First-principles data

cubic CmPd3 in Pm-3m, No. 221
functional: PBEsol
DOS within ~0.4 eV of EF: 0.647 states/eV per atom
largest atomic spin magnetic moment: 6.682 μB

tetragonal Bi2O2Se (bismuth oxyselenide) in I4/mmm, No. 139
functional: r²SCAN
effective mass of electrons: 0.19 m₀
measured: electron mass = 0.14 m_e (body-centred tetragonal, single crystal, in the basal plane, 10 K, ARPES)

rhombohedral ordered Ga1.25Al0.75NAs in R3m, No. 160
functional: r²SCAN
DOS within ~0.4 eV of EF: 0.055 states/eV per atom

Y2AuPd3 in P4mm, +1.5% uniaxial strain along [100]
functional: HSE06
strain energy per atom: 0.919 meV/atom
tension-positive uniaxial stress: 0.923 GPa

tetragonal calcium titanium oxide Ca2TiO4 in P4122, No. 91, +0.5% [001] uniaxial strain
functional: PBEsol
V/N: 13.4 Å^3/atom

monoclinic C7H5IO2 in P21, No. 4, under 3 GPa
functional: r2SCAN+D3(BJ)
cell length a: 3.726 Å
b: 5.702 Å
cell parameter along the c axis: 14.29 Å
density: 2.713 g/cc
average distance from each atom to its closest neighbor: 1.199 Å
shortest H–neighbor distance in the first coordination shell: 1.013 Å

rhombohedral yttrium indium sulfide YInS2 in R-3m, No. 166
functional: r²SCAN
elastic tensor component C13: 28.02 GPa
elastic tensor component C33: 86.49 GPa
elastic tensor component C44: 21.70 GPa
polycrystalline Poisson's ratio ν (Hill average): 0.267
polycrystalline longitudinal sound velocity: 4.346 km/s
transverse sound velocity vt of the polycrystalline aggregate: 2.449 km/s

cubic AsSe (arsenic monoselenide) in F-43m, No. 216, under 4.5 GPa
functional: r2SCAN+D3(BJ)
density: 4.757 g/cc
average distance from each atom to its closest neighbor: 2.594 Å
smallest separation between any arsenic atom and another atom: 2.594 Å
measured: AsSe (monoclinic, P21/c) at ambient pressure: density = 4.811 g/cm³

tetragonal MgVRh4Ga2 intermetallic in P4/mmm, No. 123
functional: MACE-MPA-0 (machine-learned potential)
lowest zone-center optical phonon frequency (negative if imaginary): 95.70 cm⁻¹

trigonal lanthanum indium tungsten oxide LaInWO6 in P312, No. 149
functional: PBEsol
V/N: 14.2 Å^3/atom

orthorhombic silver copper indium sulfide AgCuIn2S4 in Fmm2, No. 42
functional: HSEsol
calculated band gap: 1.02 eV

trigonal titanium cobalt nickel silicide TiCo2NiSi5 in P3m1, No. 156, -0.8% [11-20] uniaxial strain
functional: GFN1-xTB (tight binding)
strain energy per atom: 0.406 meV/atom
tension-positive uniaxial stress: -1.110 GPa

trigonal cesium rhodium fluoride Cs2RhF6 in P-3m1, No. 164
functional: PBEsol
net magnetic moment μ: 0.11 μB/atom

tetragonal AlMn intermetallic in P4/mmm, No. 123, biaxial ε∥ = +2.4%, (001) plane
functional: PET-OMat-S (machine-learned potential)
remark: not the ground state; doubtful: it relaxed to a cell whose proportions differ from the given one's by over 8%
strain energy per atom: 11.24 meV/atom
direction-averaged in-plane stress σip (positive for tension): 5.265 GPa

Nb3TaO8 in Pmmm
functional: MACE-MPA-0 (machine-learned potential)
remark: without LO-TO splitting
ω_max(Γ): 607 cm⁻¹

CrZn12 in Im-3
functional: SevenNet-l3i5 (machine-learned potential)
remark: not the ground state
ΔEf: 0.03 eV atom⁻¹

AuYO2 in R-3m
functional: LDA
remark: doubtful
harmonic average of the effective mass of holes over crystal directions: 0.529 m₀

tetragonal Ba2InO3Br in P4/nmm, No. 129
functional: MS1
V/N: 20.7 Å^3/atom

InHF2 in P63/mmc
functional: mBJ
effective mass of electrons: 0.73 m₀

hexagonal YIrAl intermetallic in P-62m, No. 189
functional: HSEsol
calculated band gap: 0.00 eV

orthorhombic ordered TiMo0.5W0.5PtAl5 in Fmm2, No. 42, under 5 GPa
functional: PBEsol+DMFT
maximum dynamically screened moment of a d shell in the paramagnetic state: 0.205 μB
largest instantaneous d-shell magnetic moment: 1.702 μB
m*/m_band: 1.098

Ca2CoZn2 in Immm, on the lattice of Ca2PdZn2
functional: r²SCAN
net magnetic moment μ: 0.24 μB/atom

YPd5Se in P4/mmm
functional: AM05
reflectance at 589 nm: 52.06 %
RI at 589 nm: 3.145
extinction coefficient k at 589 nm: 3.010
RI at 193 nm: 1.548
extinction coefficient k at 193 nm: 1.836

Na2SnF6 in P-31m
functional: DD-r2SCANH
calculated direct band gap: 11.66 eV

Cr4Zn2CO in P-3m1
functional: PBEsol
remark: not the ground state; doubtful
ΔEf: -0.25 eV atom⁻¹

CaNiN in P4/mmm
functional: RPA@r2SCAN
remark: doubtful: it includes the strain energy of another functional's geometry
ΔEf: -0.59 eV atom⁻¹

Ta4Mo3 in I4/mmm, +1% uniaxial strain along [100]
functional: r²SCAN
V/N: 16.9 Å^3/atom

trigonal Sr2TeI2 in P-3m1, No. 164
functional: rev-vdW-DF2
extinction coefficient k at 193 nm: 1.771

ikunolite (Bi4S3)
functional: SevenNet-0 (machine-learned potential)
remark: doubtful: it relaxed to a cell whose proportions differ from the given one's by over 8%
V/N: 30.2 Å^3/atom
measured: volume = 27.83 Å³/atom (diffraction)

HfZrSe2Te2 in P-3m1, +1% biaxial strain in the (0001) plane
functional: r2SCAN+D3(BJ)
remark: doubtful: the gap is so narrow that the bands may be crossed or inverted
calculated direct band gap: 0.673 eV

MgCdTe2 in P-4m2
functional: r²SCAN
Hill-averaged shear modulus GH: 13.76 GPa
Young's modulus (Voigt–Reuss–Hill average): 36.90 GPa
elastic tensor component C11: 61.31 GPa
elastic tensor component C12: 22.43 GPa
elastic tensor component C13: 33.12 GPa

Sn2SeTe in Pmn21, +2.4% uniaxial strain along [100]
functional: r2SCANh
calculated direct band gap: 1.225 eV